HSE06 run on Sc3N in R-3c finished: density of states within about 0.2 eV of the Fermi level = 0.699 states/eV per atom
r2SCAN run on Pt6InGe in I-42m finished: density of states within about 0.2 eV of the Fermi level = 0.487 states/eV per atom
LDA run on Ir2RhAl3 in Cmmm, -2% isotropic strain within the (001) plane (remark: doubtful: the average over energy may be far from the value at the Fermi level itself, and can even change the other way) finished: density of states within about 0.2 eV of the Fermi level = 0.291 states/eV per atom
HSE06 run on RhCo5 in P4/mmm, at the lattice parameters of RhCu5 finished: density of states within about 0.2 eV of the Fermi level = 0.509 states/eV per atom, spin polarisation near the Fermi level = -57.06 %, largest spin moment on one atom = 2.149 μB
HSE06 run on W4Ni3 in P6/mmm finished: density of states within about 0.2 eV of the Fermi level = 0.725 states/eV per atom
PBEsol run on MgPtGa3 in I4mm finished: density of states within about 0.2 eV of the Fermi level = 0.334 states/eV per atom, Drude plasma energy (mean over directions) = 6.329 eV, Drude plasma energy (in the basal plane) = 7.029 eV, Drude plasma energy (along c) = 4.622 eV, resistivity times mean free path, ρλ (mean over directions) = 11.54 10⁻¹⁶ Ω m², resistivity times mean free path, ρλ (in the basal plane) = 9.588 10⁻¹⁶ Ω m²
TM run on Hf4AlPb in I422 finished: density of states within about 0.2 eV of the Fermi level = 0.609 states/eV per atom
HSE06 run on LiZn2GaCd in I-4m2 (remark: doubtful: it relaxed to a cell whose proportions differ from the given one's by over 8%) finished: density of states within about 0.2 eV of the Fermi level = 0.416 states/eV per atom, elastic constant C11 = -6.03 GPa, elastic constant C12 = 74.40 GPa, elastic constant C13 = 49.28 GPa, elastic constant C33 = 61.52 GPa, elastic constant C44 = 6.76 GPa
r²SCAN+SOC run on tetragonal rutile VO2 finished: density of states within about 0.2 eV of the Fermi level = 0.457 states/eV per atom, largest spin moment on one atom = 1.113 μB, largest orbital moment on one atom, in size = 0.022 μB
r2SCAN run on Zn3Ga2 in P-3m1 finished: density of states within about 0.2 eV of the Fermi level = 0.299 states/eV per atom
r2SCAN run on W2TiSi2C5 in R3m, uniaxially strained by +1% along [0001] finished: density of states within about 0.2 eV of the Fermi level = 0.331 states/eV per atom, energy relative to the unstrained cell = 1.253 meV/atom, uniaxial stress, positive in tension = 3.513 GPa
HSE06 run on Ba2AuO3 in Immm finished: density of states within about 0.2 eV of the Fermi level = 0.059 states/eV per atom, shear modulus (Hill average) = 37.45 GPa, Young's modulus (Hill average) = 97.74 GPa, Poisson's ratio (Hill average) = 0.305, longitudinal speed of sound in a polycrystal = 4.130 km/s, transverse speed of sound in a polycrystal = 2.188 km/s
HSE06 run on Ga5PBi2Sb2 in R3m finished: density of states within about 0.2 eV of the Fermi level = 0.036 states/eV per atom
LDA run on AuCuCoSn in P3m1, 10 GPa finished: density of states within about 0.2 eV of the Fermi level = 0.589 states/eV per atom, mean Fermi velocity = 3.778 10⁵ m/s
WC run on CaYPt2 in Amm2 finished: density of states within about 0.2 eV of the Fermi level = 0.438 states/eV per atom, mean Fermi velocity = 5.194 10⁵ m/s
r2SCAN run on VTi3Si2Ge2 in Pm finished: density of states within about 0.2 eV of the Fermi level = 0.573 states/eV per atom
r²SCAN+SOC run on Ti3NbC2N2 in Cmmm finished: density of states within about 0.2 eV of the Fermi level = 0.355 states/eV per atom
HSE06 run on HfTaN in P3m1, at the lattice parameters of HfZrN finished: density of states within about 0.2 eV of the Fermi level = 0.216 states/eV per atom, mean Fermi velocity = 4.817 10⁵ m/s
optB88-vdW run on WTlOBr4 in C2/m, under biaxial strain of +1.6% in the (100) plane, other dimensions fixed finished: density of states within about 0.2 eV of the Fermi level = 0.902 states/eV per atom
PBEsol+SOC run on δ-AuSn in P6_3/mmc, uniaxially strained by +3% along [1-100] finished: density of states within about 0.2 eV of the Fermi level = 0.341 states/eV per atom, mean Fermi velocity = 10.66 10⁵ m/s, energy relative to the unstrained cell = 3.375 meV/atom, uniaxial stress, positive in tension = 1.615 GPa
PBEsol+SOC run on D03 Fe3Ge, +2.4% [111] uniaxial strain, lateral dimensions fixed finished: density of states within about 0.2 eV of the Fermi level = 0.899 states/eV per atom, largest spin moment on one atom = 2.541 μB, largest orbital moment on one atom, in size = 0.052 μB; vs experimental value: unstrained Fe3Ge (Pm-3m): ordered moment = 2.2 μB (for Fe, by magnetisation measurements)
OFR2 run on IrCu4Al5 in P4/m finished: density of states within about 0.2 eV of the Fermi level = 0.244 states/eV per atom
LDA run on TiMoGe2Si2 in C2 finished: density of states within about 0.2 eV of the Fermi level = 0.413 states/eV per atom
mBEEF run on Ag2CuAl3 in Cmmm, at the lattice parameters of Ru2CuAl3 finished: density of states within about 0.2 eV of the Fermi level = 0.259 states/eV per atom
TM run on Pd4AuIn in C2/m, at 3 GPa finished: density of states within about 0.2 eV of the Fermi level = 0.455 states/eV per atom
PBEsol run on ScCu4Cd in F-43m, +1.2% isotropic strain within the (110) plane finished: density of states within about 0.2 eV of the Fermi level = 0.505 states/eV per atom, energy relative to the unstrained cell = 3.026 meV/atom, mean in-plane stress, positive in tension = 2.806 GPa
HSE06+D3(BJ) run on ordered ZrS0.5Se0.5Te in P3m1, uniaxially strained by +1.6% along [11-20] finished: density of states within about 0.2 eV of the Fermi level = 0.173 states/eV per atom, energy relative to the unstrained cell = 1.866 meV/atom, uniaxial stress, positive in tension = 1.449 GPa
PBEsol run on PtGe2 in Pnnm finished: density of states within about 0.2 eV of the Fermi level = 0.360 states/eV per atom
LAK run on ZrPd3Au2 in Cmmm, -1% isotropic strain within the (001) plane finished: density of states within about 0.2 eV of the Fermi level = 0.334 states/eV per atom
r2SCAN run on W4ZnGeC2 in P-6m2 finished: density of states within about 0.2 eV of the Fermi level = 0.405 states/eV per atom
LDA run on Y2B in R-3m finished: density of states within about 0.2 eV of the Fermi level = 1.772 states/eV per atom, mean Fermi velocity = 1.793 10⁵ m/s
LDA run on K2CdF6 in Fm-3m (remark: doubtful: a missing or small moment may come from starting with too little spin, or none) finished: density of states within about 0.2 eV of the Fermi level = 0.779 states/eV per atom